DFT results

* ordered WGe0.5Si1.5 [Aem2]: DFT (r2SCAN) DOS within ~0.4 eV of EF 0.116 states/eV per atom
* α-N4Si3: vdW-DF-cx computed lowest direct bandgap 4.679 eV [observed: optical gap = 5.6 eV (powder, diffuse reflectance edge)]
* Ba2O6TiZr [Amm2]: DFT (PBE) directionally averaged hole effective mass (harmonic mean) 1.274 m_e
* MoNbS8W2 [P3m1], ε_biax = -1% in the (0001) plane: r2SCAN+D3(BJ) unit-cell edge length a 3.176 Å, lattice constant c 24.65 Å, mass density 6.269 g/cm3, average distance from each atom to its closest neighbor 2.412 Å, shortest W–neighbor distance in the first coordination shell 2.406 Å, maximum first-shell bond length around tungsten 2.406 Å